Calculated properties

HfTaB4 in P6/mmm was studied in DFT (r2SCAN), where its enthalpy of formation equals -0.88 eV atom⁻¹.
Within hybrid DFT (HSE06), Cs5AuO2S in P4/mmm (remark: without LO-TO splitting) is found to have a highest Γ-point phonon frequency of 585 cm⁻¹.
SrMg2P2 in P-3m1 was studied in PET-OMAD-S (machine-learned potential), where its single-crystal elastic constant C44 equals 47.60 GPa, its Poisson's ratio (Voigt–Reuss–Hill average) equals 0.202, its polycrystalline longitudinal sound velocity equals 6.082 km/s, its vt (polycrystal) equals 3.716 km/s and its θD from elastic constants equals 431.3 K.
Within RS-DDH, BaSbO3 in R3 (in the BaBiO3 lattice) is found to have a computed lowest direct bandgap of 4.044 eV. As measured, unstrained BaSbO3 (breathing-distorted cubic perovskite, Fm-3m) has a smallest direct gap of 2.54 eV (powder, 300 K, diffuse reflectance spectroscopy).
Y3HfAl8 in P3m1 (in the Sc3HfAl8 lattice) was studied in AM05, where its density of states within about 0.4 eV of the Fermi energy equals 0.495 states/eV per atom.
Within OFR2, CaZrSb in P4/nmm is found to have an enthalpy of formation of -0.86 eV atom⁻¹.
AuIn2 in Fm-3m (+1.6% uniaxial strain along [111], other dimensions held) was studied in hybrid DFT (HSE06), where its minimum optical phonon frequency ω_min at the Γ point (imaginary modes negative) equals 108.7 cm⁻¹.
Within PBE0, SrBi2O6 in P-31m (under 3 GPa) is found to have a computed lowest direct bandgap of 3.709 eV.
AgCuGa2O4 in P-6m2 was studied in DFT (PBEsol) (remark: without LO-TO splitting), where its highest Γ-point phonon frequency equals 725 cm⁻¹.
Within MACE-MPA-0 (machine-learned potential), KRbPdH2 in Cmcm is found to have a polycrystalline shear modulus in the Voigt-Reuss-Hill approximation of 6.48 GPa, an isotropic Young's modulus in the Voigt–Reuss–Hill (VRH) scheme of 17.38 GPa, a highest Γ-point phonon frequency of the simulation cell of 1688 cm⁻¹, an energy of mixing ΔE_mix (reference states: Rb2PdH2 and K2PdH2, both in space group I4/mmm) of 3.454 meV/atom, a Poisson's ratio (Voigt–Reuss–Hill average) of 0.342 and a polycrystalline longitudinal sound velocity of 2.816 km/s.
La3SeS2 in P-3m1 (in the Y3SeS2 lattice) was studied in DFT (PBEsol), where its phonon-limited in-plane resistivity ρab at 300 K equals 11.79 micro-ohm cm, its e-ph resistivity at 300 K (I ∥ c) equals 11.63 micro-ohm cm, its λe-ph equals 0.308 and its electron MFP at 300 K equals 10.83 nm.
Within PET-OMat-S (machine-learned potential), Fe2CuAl3 in P4/mmm (-1.5% [110] uniaxial strain) is found to have a mean atomic volume of 12.2 Å³/atom.
Within PBEsol on HSE06 bands + spin-orbit coupling, ScIn2N3 in P3m1 is found to have a hole mobility within the (001) plane at 300 K of 50.98 cm²/Vs, a hole mobility parallel to c at T = 300 K of 3.857 cm²/Vs, an average μh in the strain plane at 300 K of 50.98 cm²/Vs and an out-of-plane hole mobility at 300 K (normal to the strain plane) of 3.857 cm²/Vs.
BaSrH3I in C2/m (in the BaSrH3Br lattice) was studied in DFT (r2SCAN) (remark: without LO-TO splitting), where its highest Γ-point phonon frequency equals 1023 cm⁻¹.
Within r2SCAN+D3(BJ)-ATM, LaIn2O4I in P4/mmm is found to have a mean atomic volume of 18.2 Å³/atom.
Cs2AgBiBr6 in Fm-3m (at 4 GPa) was studied in TASK, where its hole conductivity effective mass (directional harmonic mean) equals 0.316 m_0.